DFT results

VO₂ in Pbcn, orthorhombic
functional: TASK
computed Eg: 0.0 eV
observed: VO2 (P21/c): optical gap 0.6 eV (threshold of d-d transitions, optical absorption)

YAgAl in Imm2
functional: hybrid DFT (HSE06)
computed Eg: 0.0 eV

TiCu₃Al₈ in C222, orthorhombic, at 3 GPa
functional: AM05
computed Eg: 0.0 eV

Zn₄SSePo₂ in I4̄2m, tetragonal, +3% uniaxial strain along [110], other dimensions held
functional: hybrid DFT (HSE06)
computed Eg: 0.8 eV

GeHfO₃ in Pm3̄m, cubic
functional: hybrid DFT (HSE06)
computed Eg: 2.6 eV

AlGa₄NP₄ in P1, triclinic, -0.8% biaxial strain in the (001) plane
functional: DFT (r2SCAN)
computed Eg: 1.9 eV

Sn2SSe3 in Cm
functional: QSGW
computed Eg: 3.3 eV

HMnOI in Pmc2₁, orthorhombic, -3% biaxial strain in the (010) plane, other dimensions held
functional: PBEsol+DMFT
computed Eg: 2.8 eV

Pd₂AuSn in Pmmm, orthorhombic, on the lattice of Pd2CuSn
functional: DFT (r2SCAN)
computed Eg: 0.0 eV

SrPb₂Te₃ in P3̄m1, trigonal
functional: hybrid DFT (HSE06)
computed Eg: 1.7 eV

CaInCl₃ in R3m, rhombohedral
functional: GW (G0W0@r2SCAN)
computed Eg: 6.1 eV

Ti₄RuFe₃ in I4/mmm, tetragonal, -1.5% biaxial strain in the (001) plane
functional: BLYP
computed Eg: 0.0 eV

RuIn₃ in P4₂/mnm, tetragonal
functional: hybrid DFT (HSE06)
computed Eg: 0.6 eV

Na₅H₄F in R3̄m, rhombohedral
functional: hybrid DFT (HSE06)
computed Eg: 4.8 eV

Ta₄NbGa₃ in I4/mmm, tetragonal
functional: DFT (r2SCAN)
computed Eg: 0.0 eV

ZrMo₃S₈ in Imm2, orthorhombic, +2% biaxial strain in the (010) plane
functional: GFN1-xTB (tight binding)
remark: doubtful: it relaxed to a cell whose proportions differ from the given one's by over 8%
computed Eg: 0.2 eV

anti-Ruddlesden–Popper Ca4As2O in I4/mmm, -1.5% biaxial strain in the (100) plane
functional: hybrid DFT (HSE06)
computed Eg: 1.9 eV

Fe₂As₂O₇ in P2₁/c, monoclinic, on the lattice of Fe2P2O7
functional: hybrid DFT (HSE06)
remark: doubtful
computed Eg: 1.5 eV

MgHg3S4 in R3m
functional: DFT (LDA)
remark: doubtful: the gap is so narrow that the bands may be crossed or inverted
computed Eg: 0.1 eV

Ba3CaS4 in I4/mmm
functional: DD-RSH-CAM
computed Eg: 3.8 eV

CdAt₂ in R3̄m, rhombohedral
functional: hybrid DFT (HSE06)
computed Eg: 2.0 eV

K₂NaYCl₆ in R3̄, rhombohedral, -1.5% biaxial strain in the (0001) plane
functional: hybrid DFT (HSE06)
computed Eg: 6.8 eV

NaSnBr₃ in P2₁, monoclinic
functional: GW (G0W0@r2SCAN)
computed Eg: 3.7 eV

Mg₂Cu₄SiGeS₆Se₂ in Cm, monoclinic, at 20 GPa
functional: DFT (r2SCAN)
computed Eg: 1.2 eV

HfNbSi₄C₆ in Cm, monoclinic
functional: DFT (r2SCAN)
computed Eg: 0.0 eV

LaGa₃ in I4/mmm, tetragonal, on the lattice of YGa3
functional: hybrid DFT (HSE06)
computed Eg: 0.0 eV

YSe₂ in P4/nmm, tetragonal
functional: AM05
computed Eg: 0.0 eV

C3H12AlN in R3m, on the lattice of C3H12GaN
functional: HSE06+D3(BJ)
computed Eg: 6.7 eV

SrTa₂O₆ in P3̄1m, trigonal
functional: r2SCANh
computed Eg: 5.8 eV
observed: SrTa2O6 (Pnma): band gap 4.4 eV (powder, diffuse-reflection absorption spectroscopy)

Ga₂AlP₃ in C222, orthorhombic
functional: hybrid DFT (HSE06)
computed Eg: 2.3 eV

PbHfN₂O₈ in P3̄, trigonal
functional: DD-r2SCANH
computed Eg: 6.4 eV

MgCdCoAs₂O₈ in P1, triclinic, -0.8% biaxial strain in the (001) plane
functional: AM05
remark: doubtful: the gap is so narrow that the bands may be crossed or inverted
computed Eg: 0.0 eV